Simulation summary

Eu3La3Ga2O10 [#42] | MACE-MPA-0 (machine-learned potential) (remark: without LO-TO splitting) | highest zone-center phonon frequency: 591 cm⁻¹
CrFeB8 [#10] | MACE-MPA-0 (machine-learned potential) (remark: without LO-TO splitting) | highest zone-center phonon frequency: 839 cm⁻¹
CoRu [#194] | GGA-PBEsol (remark: without LO-TO splitting) | highest zone-center phonon frequency: 258 cm⁻¹
TiN [#194] | GGA-PBE (remark: without LO-TO splitting) | highest zone-center phonon frequency: 692 cm⁻¹
MgCoO2 [#156] | GGA-PBEsol (remark: not the ground state; without LO-TO splitting) | highest zone-center phonon frequency: 561 cm⁻¹
B2 AuZn [#221] | r²SCAN (remark: without LO-TO splitting) | highest zone-center phonon frequency: 137 cm⁻¹
TiCo2Al [#123] | GGA-PBEsol (remark: without LO-TO splitting) | highest zone-center phonon frequency: 402 cm⁻¹
ordered Si0.5Ge0.5 [#194], uniaxial [11-20] strain of -1.2% | PET-OMat-S (machine-learned potential) (remark: without LO-TO splitting) | highest zone-center phonon frequency: 460 cm⁻¹ [experiment: Si0.5Ge0.5 (diamond-type random alloy, Fd-3m): highest zone-centre phonon = 490 cm⁻¹ (film, 300 K, Raman scattering)]